Computed values

compound  space group  experimental value  theory  atomic volume [Å³/atom]
Cu2SiO3(SeO3)  #14  -  HSE06+D3  12.1
Mo3S4  R-3  volume = 18.99 Å³/atom (diffraction)  r²SCAN+rVV10  19.0
Mn3MoN4  #156  -  r2SCAN  9.6
LuScVFe3  #198  -  r2SCAN  16.1
LiFeN  #31  -  LDA  8.9
Ra5Pb2Te4  #166  -  optB86b-vdW  44.4
CuAu2GeP2  #166  -  r²SCAN+rVV10  20.1
NbRuS4  #2  -  r²SCAN+rVV10  19.1
Sc3AsSe6  #22  -  r²SCAN+rVV10  24.3
NbWTe4  #2  -  r2SCAN  27.1
Ta2FeAl3  #194  -  r2SCAN  14.8
CaCrAs  #129  -  r2SCAN  20.9
CaMn2Co5  #164  -  r2SCAN  15.6
Rb3NaFe12O20  #196  -  r²SCAN+U  15.9
HfZrSnO5  #14  -  r²SCAN+rVV10  13.0
ScGaO2  #63  -  r2SCAN  13.4